{"formula": "trigonal Ag₂PtF₆", "sg": "#164", "xc": "SCAN", "energy of formation [eV/atom]": -1.43}
{"formula": "hexagonal MgZrTe₂", "sg": "#194", "case": "at 0.5 GPa", "xc": "DFT-PBEsol", "volume [Å³/atom]": 24.3}
{"formula": "C9H6FeO8", "sg": "P-1", "case": "at 1.5 GPa", "xc": "r2SCAN+D3(BJ)", "remark": "without LO-TO splitting", "top optical phonon [cm-1]": 3211}
{"formula": "tetragonal BiAsO₄", "sg": "#141", "xc": "LC-ωPBE", "computed smallest direct gap [eV]": 10.07, "median energy of the optical transitions [eV]": 14.61}
{"formula": "monoclinic In₃Ga₄AlN₈", "sg": "#6", "xc": "GFN1-xTB (tight binding)", "elastic Debye temperature [K]": 367.0}
{"formula": "rock-salt HfN", "sg": "#225", "xc": "SOGGA11", "volume [Å³/atom]": 11.6, "measured": "volume 11.53 Å³/atom (diffraction)"}
{"formula": "cubic TiCo₇", "sg": "#225", "xc": "DFT-r2SCAN", "remark": "doubtful", "density of states within about 0.2 eV of the Fermi level [states/eV per atom]": 0.502, "spin polarisation near the Fermi level [%]": -66.94, "largest spin moment on one atom [μB]": 1.993}
{"formula": "hexagonal Sr₅Ga₅Si", "sg": "#187", "xc": "PET-MAD-S 1.6 (machine-learned potential)", "shear modulus (Hill average) [GPa]": 23.45, "Young's modulus (Hill average) [GPa]": 58.51, "elastic constant C11 [GPa]": 63.76, "elastic constant C12 [GPa]": 23.49, "elastic constant C13 [GPa]": 22.72, "elastic constant C33 [GPa]": 85.04}
{"formula": "monoclinic Pd₅In", "sg": "#12", "xc": "DFT-HSE06", "computed band gap [eV]": 0.00}
{"formula": "Ba2CoZnN", "sg": "P4/mmm", "xc": "SevenNet-l3i5 (machine-learned potential)", "lowest optical phonon at the zone centre (negative if imaginary) [cm⁻¹]": 44.24}
{"formula": "tetragonal MoRh₆Ga", "sg": "#123", "case": "+1.2% uniaxial strain along [100]", "xc": "DFT-r2SCAN", "volume [Å³/atom]": 14.0}
{"formula": "rhombohedral TaVS₂Se₂", "sg": "#160", "case": "on the lattice of TaMoS2Se2", "xc": "rMS-RPBEl", "net moment [μB/atom]": 0.17}